optB88-vdW predicts that 2H-WSe2 [P63/mmc] (-2% biaxial strain in the (0001) plane) (remark: without LO-TO splitting) has a highest phonon wavenumber at q = 0 (without LO–TO splitting) of 300 1/cm. As measured, unstrained WSe2 (P63/mmc) has a highest zone-centre phonon of 310 cm⁻¹ (resonant Raman scattering).
DFT (r2SCAN) predicts that ordered Hf₀.₂₅Zr₀.₇₅Se₂ [C2/m] (-1.2% uniaxial deformation along [100]) has an a-axis length of 16.07 Å, a lattice parameter b of 3.868 Å, a lattice parameter c of 12.11 Å, a ρ of 5.800 g/cc, a mean distance to the closest neighbouring atom of 2.674 Å and a distance from zirconium to the closest atom in its first coordination shell of 2.676 Å.
rev-vdW-DF2 gives Sn₇MgO₈ [R3m] a directionally averaged hole effective mass (harmonic mean) of 1.990 m_0.
DFT (LDA) gives SiSe₂ [P2₁/c] a ΔE relative to Ibam of -18.06 meV/atom.
GFN1-xTB (tight binding) gives WS₃ [Pm3̄m] an average volume per atom of 25.4 Å^3/atom.
DFT (r2SCAN) gives Mg2YTaO6 [P4/mmm] (remark: doubtful) a directionally averaged hole effective mass (harmonic mean) of 1.853 m_0.
DFT (PBE) predicts that Fe₇Pt [Cmmm] (with the lattice vectors of Fe₇Co) has a net spin moment of 2.00 μB per atom.
WC predicts that Sb2AlP3 [P-6m2] (on the lattice of Sb2GaP3) has a N(E) within ~0.2 eV of E_F of 0.318 states/eV per atom.
DFT (PBEsol) gives rocksalt CsCl [Fm3̄m] an average volume per atom of 41.1 Å^3/atom. As measured, CsCl (Fm-3m) has a volume of 43.24 Å³/atom (diffraction).
PET-OMat-S (machine-learned potential) gives Li₂GaVO₄ [C2/m] an average volume per atom of 9.4 Å^3/atom.
DFT (PBE) gives WOS [Cmmm] a N(E) within ~0.2 eV of E_F of 0.346 states/eV per atom.
SevenNet-0 (machine-learned potential) gives WVP₂Cl₂ [P6̄m2] (remark: doubtful: it includes the strain energy of another functional's geometry) a formation energy from the elements of -0.39 eV/atom.
DFT (r2SCAN) gives TaWCrC [P3̄m1] (+1.2% uniaxial deformation along [0001]) a N(E) within ~0.2 eV of E_F of 0.744 states/eV per atom.
DFT (r2SCAN) predicts that ordered Zr₀.₅Ti₀.₅CoSb [P4̄m2] (remark: doubtful) has a static k value of 28.7.
DFT (r2SCAN) gives Ge₃C₅ [P4̄3m] a lowest q = 0 optical phonon frequency ν_opt (minus sign if imaginary) of 232.1 1/cm.
DFT (PBEsol) predicts that CsMn₂P₂ [I4/mmm] (+1.6% isotropic strain within the (001) plane) has an average volume per atom of 20.8 Å^3/atom. Experiment gives unstrained CsMn2P2 (I4/mmm) a volume of 23.87 Å³/atom (diffraction).
DFT (PBEsol) predicts that ordered CdSe₀.₅Te₀.₅ [R3̄m] (+2.4% isotropic strain within the (0001) plane) has an average volume per atom of 25.2 Å^3/atom.
DFT (r2SCAN) predicts that TaMo [R3̄m] (pressurized to 6 GPa) has a N(E) within ~0.2 eV of E_F of 0.826 states/eV per atom and a Fermi-surface average of v_F of 6.337 10⁵ m/s.
DFT (PBE) gives C11b FeAl₂ a bulk modulus of 147 GPa.
DFT (PBE) predicts that HfVN₂ [P6̄m2] (with the lattice vectors of HfTiN₂) has a N(E) within ~0.2 eV of E_F of 0.647 states/eV per atom and a Fermi-surface average of v_F of 2.839 10⁵ m/s.
r²SCAN+D3(BJ) gives AgVO3 [Fd-3m] a directionally averaged hole effective mass (harmonic mean) of 0.778 m_0.
DFT (PBE) predicts that Sr₂RuNbO₆ [P4/mmm] (+2% isotropic strain within the (001) plane) has a net spin moment of 0.13 μB per atom.
DFT (PBE) gives alpha-Ti [P6₃/mmc] (+2.4% isotropic strain within the (0001) plane) (remark: without LO-TO splitting) a highest phonon wavenumber at q = 0 (without LO–TO splitting) of 201 1/cm.
MACE-MPA-0+D3(BJ) (machine-learned potential) predicts that InAl₅P₆ [P31m] has a formation energy from the elements of -0.50 eV/atom.